1. Co$_{2}$PtSc (No. 123): MN12-SX calculated band gap 0.0 eV
2. Cd$_{6}$S$_{5}$Se (No. 160), pressure: 1 GPa: PBEsol harmonic mean of the directional hole effective masses 0.324 m₀
3. ClFYb (No. 129), pressure: 3 GPa: PBEsol (remark: doubtful: two programs disagree under PBEsol) effective mass of electrons 0.46 m₀
4. Co$_{2}$Ni$_{2}$Ru (No. 12): PBEsol (remark: doubtful: two programs disagree under PBEsol) total magnetic moment per atom 0.8 μ_B/atom
5. BaIr$_{2}$Tl$_{5}$ (No. 71): PET-MAD-S 1.6 (machine-learned potential) V/N 26 A^3/atom
6. antifluorite GeMg$_{2}$, +2% uniaxial deformation along [001]: MN12-SX lowest photon energy hν with α ≥ 10 μm⁻¹ 1.685 eV, reflectance (589 nm) 52.12 %, n at 589 nm 5.818, optical constant k at λ = 589 nm 1.457, n at 193 nm 0.455, optical constant k at λ = 193 nm 1.964 [experiment: unstrained GeMg2 (Fm-3m): refractive index 3.73]
7. MgAl2GeO6 (P-3m1), -2.4% biaxial strain in the (0001) plane: TASK calculated band gap 2.0 eV
8. CdPb$_{4}$S$_{5}$ (No. 139): HSEsol calculated min. direct gap 1.303 eV, harmonic mean of the directional hole effective masses 0.239 m₀
9. Cu$_{6}$Ta$_{7}$ (No. 166), +1.5% (0001) biaxial strain: PET-MAD-S 1.6 (machine-learned potential) V/N 15 A^3/atom
10. CdPb$_{3}$S$_{3}$Se$_{3}$Zn$_{2}$ (No. 8): mBJ effective mass of electrons 1.29 m₀
11. AsAuO$_{6}$Sr$_{2}$ (No. 12), -0.75% (010) biaxial strain: HSE06 a 10.57 Å, b 5.303 Å, c-axis lattice parameter 5.015 Å, ρ$_{calc}$ 6.913 g/cm3, mean nearest-neighbour (NN) spacing 1.976 Å, minimum first-shell distance around As 1.767 Å
12. C5N4 (R3c): r²SCAN+D3(BJ) bulk modulus B$_{0}$ 10 GPa [experiment: bulk modulus 4.4 GPa (equation of state under compression)]